| Compound | Symmetry | Case | Functional | Remark | Calculated electronic band gap [eV] | experiment |
|---|---|---|---|---|---|---|
| YCuAlGa | No. 36 | - | WC | - | 0.00 | - |
| Co6NiTa2V2 | No. 156 | - | DFT (LDA) | - | 0.00 | - |
| CsRbSn2O3 | No. 166 | +1.2% [1-100]/[0001] shear strain | r²SCAN-L | - | 1.30 | - |
| Cu2ZrS3 | No. 11 | - | DD-RSH-CAM | - | 1.63 | - |
| C9Fe3O9Te2 | No. 2 | at 0.5 gigapascals | hybrid DFT (HSE06) | - | 2.52 | - |
| Hf2PtNiSi2 | R3m | on the lattice of Ti2PtNiSi2 | B3LYP | - | 1.82 | - |
| wurtzite CdTe | - | +4.5% [0001]/[11-20] shear strain | GLLB-SC | - | 1.29 | CdTe (P63mc): band gap 1.47 eV (film, UV-Vis absorption) |
| moissanite-6H (SiC) | - | input structure in space group P63mc | RS-DDH | - | 3.04 | band gap 3.0 eV (6H, 300 K) |
| α-HgS | - | - | rev-vdW-DF2 | doubtful: two programs disagree under rev-vdW-DF2 | 1.14 | band gap 2.1 eV (red form) |
| NaCuZrS3 | Cmcm | - | hybrid DFT (HSE06) | - | 1.42 | band gap 1.4 eV (powder, diffuse reflectance) |
| Cs4NaLiB2P4 | No. 8 | - | hybrid DFT (HSE06) | - | 2.42 | - |
| Nb3Ru4In | No. 166 | biaxial ε_∥ = +0.75%, (0001) plane | hybrid DFT (HSE06) | - | 0.00 | - |